Computed values

Hf11N12 (P-1, #2), interstitial boron / r2SCAN (remark: with one N atom pushed out of its site) / E_b of one added B atom -3.49 eV / volume occupied by a single inserted B atom 15.0 Å^3
(1 1 0)-oriented PdAl surface (P213, #198) / r2SCAN / γ_surf 1.84 J m⁻²
orthorhombic palladium disulfide / optB86b-vdW / mass density 4.95 g/cc / formation energy with respect to competing phases -26 meV/atom / electronic density of states at the Fermi level N(E_F) 0.07 per eV per atom [measured: density 4.91 g/cm³]
(1 0 2)-oriented SrRhSi2 surface (P21/m, #11) / r2SCAN / γ_surf 0.93 J m⁻²
Sr7Pa4HfF44 (P1, #1) / r2SCAN (remark: the magnetic order is undecided) / net spin moment 0.04 μB/atom
Cu2InAlTe4 (I-4, #82), magnesium substitutional on indium / a hydrogen-like model (on r2SCAN+rVV10's band mass) (remark: a hydrogen-like estimate) / E_A − E_V 0.05 eV / ionization energy of the deepest defect level, measured from the nearer band edge 0.05 eV
(1 0 0)-oriented LaSnSe3 surface (P21/c, #14) / r2SCAN+rVV10 / γ_surf 0.39 J m⁻²
(1 0 -1)-oriented Ti3Nb2Mo surface (P21/m, #11), slab: large / RPBE / adsorption energy of atomic hydrogen at the GGA-RPBE level -0.91 eV / DFT-RPBE OH adsorption energy -1.886 eV / H adsorption energy minus OH adsorption energy (RPBE) 0.98 eV
LiFeGe2O6 (C2/c, #15) / r2SCAN+U / bulk modulus K 92 GPa
Ge3AsTe6 (P21/m, #11) / r2SCAN+rVV10 / surface energy γ of the lowest-energy face in its most stable termination 0.24 J m⁻² / electron work function for the energetically most favorable surface orientation and termination 4.74 eV
tetragonal BiOI (P4/nmm) / HSE06+D3 / mean atomic volume 23.2 Å^3/atom [measured: volume 24.16 Å³/atom (diffraction)]
L10 CuAu (P4/mmm), (201) surface / r2SCAN+rVV10 / γ_surf 1.61 J m⁻²